Crystal; Symmetry; System; Functional; Remark; Result; measured
triclinic ordered RbSbTe0.5Se1.5; P1; -; GGA-PBEsol; -; ΔHf -0.60 eV/atom; -
rock-salt NaH; -; -; PBEsol+D3(BJ); -; atomic volume 12.8 Å^3/atom; volume 14.53 Å³/atom (diffraction)
tetragonal CaCuFeGe2; I-4m2; biaxial ε∥ = -1.2%, (001) plane; GGA-PBEsol; not the ground state; atomic volume 16.6 Å^3/atom; -
BaSrMnVO6; F-43m; -; GGA-PBEsol; -; ΔHf -2.59 eV/atom; -
rhombohedral BaIn2SnO6; R-3; using the SrIn2SnO6 cell parameters; HSE06; -; electron effective mass m* 0.35 m0; -
rhombohedral CsRbSn2O3; R-3m; sheared by +1.2% between the [1-100] and [0001] axes; GGA-PBEsol; -; calculated direct gap Eg,dir 0.956 eV; -
Sr2Mg2ZnAu3Al4; Cm; on the lattice of Sr2Mg2ZnAu3Ga4; MS-B86bl; doubtful; electronic density of states near the Fermi level (within about 0.4 eV) 0.352 states/eV per atom; -
orthorhombic VMnCoPt; Pmmm; -; GGA-PBEsol; doubtful; "mL (most magnetic element) 0.024 μB; shear modulus (VRH average) 155.6 GPa; E_Hill 383.4 GPa; Poisson's ratio (Hill) 0.232; longitudinal wave velocity of the polycrystalline aggregate 6.016 km s⁻¹; aggregate shear-wave velocity VS 3.554 km s⁻¹"; -
Y2Sc3GaN6; P4mm; at 5 GPa; r²SCAN; -; calculated band gap Eg 0.60 eV; -
orthorhombic C6H13ClN2; Cmc2_1; P = 3 GPa; LDA; -; electron effective mass m* 1.02 m0; -
monoclinic O; C2/m; P = 1.5 GPa; HSE06+D3(BJ); -; calculated band gap Eg 1.87 eV; -
monoclinic C4H9Cl2F3O3PTeSb; P2_1/c; -; SevenNet-l3i5+D3(BJ) (machine-learned potential); -; compression modulus 11 GPa; -